Within AM05, Ir3Ge7-type molybdenum antimonide is found to have a longitudinal sound speed of 4.80 km/s, a shear wave velocity of 2.61 km/s and a Debye temperature T_D of 311 K. As measured, it has a Debye temperature of 283 K (polycrystal, calorimetric, relaxation calorimetry).

Within AM05, Nd3Ga3Ge2O10S3 (No. 190) is found to have an a-axis length of 10.045 angstrom and a lattice constant c of 7.327 angstrom. In experiments on it, a = 10.016, c = 7.337 Å (hexagonal, single crystal).